Computed values

GGA-PBEsol predicts that a neutral O vacancy (next to 2 Hf) in Pb2HfTiO6 in P4mm (30-atom cell) has an avg. 1NN radial relaxation around the defect (+ outward, − inward) of 0.168 Å and a largest displacement of a host atom of 0.474 Å. r²SCAN predicts that trigonal ZrSiC2 in P3m1 has an a-axis lattice constant of 3.318 Å and a c of 11.20 Å. PET-MAD-S 1.6 (machine-learned potential) predicts that γ-cuprous bromide has an atomic volume of 22.5 A^3/atom. As measured, it has a volume of 23.09 Å³/atom (diffraction). GGA-PBE predicts that the (100) tetragonal CaNi2As2 surface in I4/mmm (6.2 Å thin film) has an avg. NN distance rNN of 2.453 Å, a separation of the film's two opposite outermost atomic planes of 4.456 Å and a minimum atomic pair distance r_min of 2.273 Å. GGA-PBE predicts that the (110) tetragonal FeCoMnNi surface in P4mm (8.2 Å thin film) has a calculated band-gap energy of 0.00 eV. GGA-PBEsol gives Mn_{Fe} in calcite-type ferric borate (on 1 of 8 sublattice sites) an a-axis lattice constant of 4.601 Å, a c of 14.31 Å, a mean dopant-site bond length (CN = 6) of 1.935 Å and a relative change in volume per atom of -0.570 %. rVV10 predicts that V_{Mg}^× (next to 6 Br) in trigonal Mg2FeClBr5 in P3m1 (36-atom simulation cell) has an avg. 1NN radial relaxation around the defect (+ outward, − inward) of 0.040 Å and a largest displacement of a host atom of 0.087 Å. HSE predicts that C substituting for N in MgGeN2 in R-3m (1 in 14) (remark: doubtful) has a calculated gap between the highest occupied and lowest unoccupied levels of 0.961 eV. LDA predicts that In2GaS4 in P3m1 has a formation enthalpy of -0.64 eV per atom. LDA predicts that the (10-10) surface of W2Mo in P-3m1 (3.8 Å film) has a calculated band-gap energy of 0.00 eV. RPBE gives the (100) monoclinic TaV surface in P21/m (5.5 Å thin film) a workfunction of 3.02 eV. rVV10 gives SnWS2Se2 in P-6m2 an electronic density of states near the Fermi level (within about 0.4 eV) of 0.403 states/eV per atom. GGA-PBEsol gives the (010) surface of TiTaSi4 in Amm2 (3.5 Å film) an electronic density of states near the Fermi level (within about 0.2 eV) of 0.983 states/eV per atom. GGA-PBE gives Se_{S} in tetragonal La2Sb2TeS in P4/nmm (on 1 of 4 sublattice sites) an a-axis lattice constant of 4.302 Å, a c of 19.01 Å, a mean dopant-site bond length (CN = 5) of 3.073 Å and a relative change in volume per atom of 0.753 %. PBEsol0 predicts that Sb2SeSI2 in Pmn21 has a calculated band-gap energy of 2.35 eV. LDA predicts that V_{Nb}^× in rhombohedral Li2TaNbO6 in R3 (40-atom cell, chemical potentials of the pure elements) (remark: doubtful: it includes the strain energy of another functional's geometry) has a defect formation enthalpy ΔHf of 17.30 eV. PET-OMat-S (machine-learned potential) gives monoclinic TaNbO5 in P2/m an atomic volume of 18.2 A^3/atom. r²SCAN predicts that Ga_{Pt} in orthorhombic Ir7Pt in Cmmm (on 1 of 4 sublattice sites) has a ΔE_sub of -0.83 eV. SCAN gives monoclinic InGa2Sb3 in Cm a calculated gap between the highest occupied and lowest unoccupied levels of 0.031 eV. WC predicts that the (110) tetragonal HfPdBi surface in I4mm (14.3 Å thin film) has an electronic density of states near the Fermi level (within about 0.2 eV) of 0.717 states/eV per atom. HSE06@PBE predicts that the (001) orthorhombic MgHf2O5 surface in Cmcm (5.2 Å thin film) has a valence band maximum below the vacuum level of 6.69 eV. GGA-PBE gives a thin (001)-oriented layer of NaCl (table salt) (ca. 14 Å thick, outermost sodium exchanged for silver) a calculated minimum direct energy gap of 3.057 eV. revTPSS predicts that monoclinic MnVInB2 in C2/m has a magnetic moment per atom of 0.16 μB/atom. PBEsol+D3(BJ) predicts that GeSiN2O in Cm has an atomic volume of 12.4 A^3/atom.